DFT results

Q: What does rev-vdW-DF2 give for AlIn₃P₄ (P-43m, #215) (uniaxial ε_[111] = -3%, ε⊥ = 0)?
A: The theoretical E_gap is 1.11 eV.
When AlIn3P4 (alloy, P63mc) is measured, the band gap is 2.05 eV (nanostructure, 300 K, cathodoluminescence).